Cu2Zn4GeSi [P-6m2] was studied in MACE-MPA-0 (machine-learned potential), where its mean atomic volume equals 15 Å3/atom. titanite-type CaGe2O5 [C2/c] (+1% biaxial strain parallel to (001)) was studied in r²SCAN, where its mean atomic volume equals 12 Å3/atom. In the lab, unstrained CaGe2O5 (P1) shows a volume of 11.28 Å³/atom (diffraction). Within vdW-DF-cx, alpha-RbN3 [I4/mcm] is found to have a mean atomic volume of 19 Å3/atom. Ti3Sn [Pm-3m] was studied in PBEsol, where its mean atomic volume equals 17 Å3/atom. Zr2N2Te [P63/mmc] was studied in PBEsol, where its mean atomic volume equals 16 Å3/atom. Co5Ge [P2/m] was studied in r²SCAN, where its mean atomic volume equals 11 Å3/atom. TiAg [P-6m2] ((1,1) superlattice) was studied in rMS-RPBEl, where its mean atomic volume equals 17 Å3/atom. Experimentally, TiAg (P4/mmm) has a volume of 17.17 Å³/atom (diffraction). Within PBEsol, Rh2PtAl [P4/mmm] is found to have a mean atomic volume of 14 Å3/atom. SbInS3 [R3c] was studied in HSE06, where its mean atomic volume equals 26 Å3/atom. HfPdAgAl [F-43m] (at 10 GPa) was studied in HSE06, where its mean atomic volume equals 16 Å3/atom. Within MACE-MPA-0 (machine-learned potential), BaO2 [Fm-3m] is found to have a mean atomic volume of 20 Å3/atom. Experiment gives BaO2 (I4/mmm) a volume of 16.52 Å³/atom (diffraction). Within TM, Hf2Si [I4/mcm] (uniaxially strained by +1% along [110]) is found to have a mean atomic volume of 18 Å3/atom.